[HSEsol] La₂ScInO₆ (space group No. 14): computed minimum direct band gap = 6.059 eV
[HSE06@PBE] rutile SnO2 (space group P42/mnm), +2.4% biaxial strain in the (110) plane: computed minimum direct band gap = 1.848 eV; vs expt.: unstrained SnO2 (P42/mnm): band gap = 3.6 eV (bulk)
[DFT-PBEsol] B₂AsSb (space group No. 160), on the lattice of B2PSb: computed minimum direct band gap = 1.804 eV
[TPSS] HfTiS4 (space group Pc): computed minimum direct band gap = 0.717 eV
[DFT-r2SCAN] Cd₅MgS₅Se (space group No. 156), at 0.5 GPa: computed minimum direct band gap = 1.427 eV
[GLLB-SC] Bi₂S₃ (bismuth sulphide), 2D form, +1.5% uniaxial strain along a shortest lattice vector: computed minimum direct band gap = 2.484 eV
[r2SCAN+rVV10] NbBr₄ (niobium(IV) bromide) (space group No. 12), +4.5% biaxial strain in the (100) plane: computed minimum direct band gap = 0.995 eV
[HSE06@PBE] LaAlO₃ (lanthanum aluminium oxide) (space group No. 74), +2.4% biaxial strain in the (001) plane: computed minimum direct band gap = 5.528 eV; vs expt.: unstrained LaAlO3 (perovskite, R-3c): band gap = 5.6 eV
[revPBE] Ti₂Pt₂SiGe (space group No. 115): computed minimum direct band gap = 0.874 eV
[SCAN] Ga₃AlO₆ (space group No. 8), at 4 GPa: computed minimum direct band gap = 3.369 eV; vs expt.: Al0.5Ga1.5O3 (alloy, monoclinic beta, C2/m): band gap = 5.15 eV (film, XPS energy loss onset)
[HSEsol] stishovite (SiO2) (space group P42/mnm), at 4 GPa: computed minimum direct band gap = 7.683 eV; vs expt.: SiO2 (P42/mnm) at ambient pressure: optical gap = 8.75 eV (single crystal, 290 K, optical absorption threshold)
[WC] SrAl₂ZrO₆ (space group No. 155), at 12 GPa: computed minimum direct band gap = 3.599 eV
[GFN1-xTB (tight binding)] Mo2SSe3, sheet, -1% uniaxial strain in its plane, at right angles to a shortest lattice vector: computed minimum direct band gap = 1.383 eV
[DFT (LDA)] vacancy-ordered double perovskite cesium hexaiodohafnate: computed minimum direct band gap = 2.107 eV
[HSE06@PBE] beta-Si3N4 (space group P63/m), +3% shear strain between [1-100] and [11-20]: computed minimum direct band gap = 5.955 eV; vs expt.: unstrained Si3N4 (Fd-3m): band gap = 5.05 eV
[DFT-PBE] Li6PAs (space group P-6m2), +3% biaxial strain in the (10-10) plane: computed minimum direct band gap = 1.605 eV
[DFT-PBE] rutile zinc(II) fluoride: computed minimum direct band gap = 3.504 eV; vs expt.: band gap = 7.0 eV
[DFT-HSE06] Na₂ZrMoO₆ (space group No. 146): computed minimum direct band gap = 3.327 eV
[DFT-PBEsol] Hf3TiO8 (space group Amm2): computed minimum direct band gap = 2.858 eV
[optB88-vdW] HfTiO₄ (hafnium titanate) (space group No. 11): computed minimum direct band gap = 3.423 eV
[DFT-HSE06] AlCl₃ (aluminium trichloride) (space group No. 148): computed minimum direct band gap = 6.738 eV
[GW (G₀W₀@PBE)] InScO₃ (space group No. 194): computed minimum direct band gap = 3.589 eV
[GW (G₀W₀@PBE)] Mg₃ZnO₄ (space group No. 221): computed minimum direct band gap = 5.496 eV
[GW (G₀W₀@PBEsol)] KLiSnN2 (space group P-4m2), -0.5% biaxial strain in the (100) plane: computed minimum direct band gap = 1.444 eV
[LAK] Ca₂AuN (space group No. 225), at 2.5 GPa: computed minimum direct band gap = 0.883 eV
[HSEsol] Na12Au2CuAgO8 (space group Amm2), -3% biaxial strain in the (001) plane: computed minimum direct band gap = 3.026 eV
[PW91] BaCaTi2O6 (space group Pm), at 8 GPa: computed minimum direct band gap = 2.134 eV
[GW (G₀W₀@PBE)] ZrTi₃O₈ (space group No. 6), +2% uniaxial strain along [100]: computed minimum direct band gap = 5.181 eV
[DFT-HSE06] TiGe (space group No. 216): computed minimum direct band gap = 0.719 eV
[DFT-PBEsol] MgH₄O₂Cl₂ (space group No. 12), +1.12% shear strain between [001] and [010]: computed minimum direct band gap = 5.311 eV
[GW (G₀W₀@PBE)] cubic barium zirconium oxide, +3% biaxial strain in the (001) plane: computed minimum direct band gap = 4.577 eV; vs expt.: unstrained BaZrO3 (cubic perovskite, Pm-3m): smallest direct gap = 4.89 eV (UV-visible transmittance)
[DFT-PBE] SnSi₂Ge₃ (space group No. 9), -1.5% biaxial strain in the (001) plane: computed minimum direct band gap = 0.567 eV